First-principles data

- half-Heusler HfIrBi: DFT (r2SCAN) volume per atom 22.0 A^3/atom
- Pr2NiSn6 (Cmmm): DFT (r2SCAN) volume per atom 25.8 A^3/atom
- MgZnGa2Al2Te2Se6 (P3m1): r2SCAN+rVV10 volume per atom 25.2 A^3/atom
- PtTe (R-3m): r2SCAN+D4 volume per atom 23.0 A^3/atom; vs experimental value: volume = 22.65 Å³/atom (diffraction)
- ZnCrO4 (Cmcm): r2SCAN+rVV10 volume per atom 11.7 A^3/atom
- CaGdTl2 (Amm2): DFT (r2SCAN) volume per atom 29.4 A^3/atom
- NaBC7 (Pmm2): DFT (r2SCAN) volume per atom 11.2 A^3/atom
- ScCu4Ga (F-43m): DFT (LDA) volume per atom 12.9 A^3/atom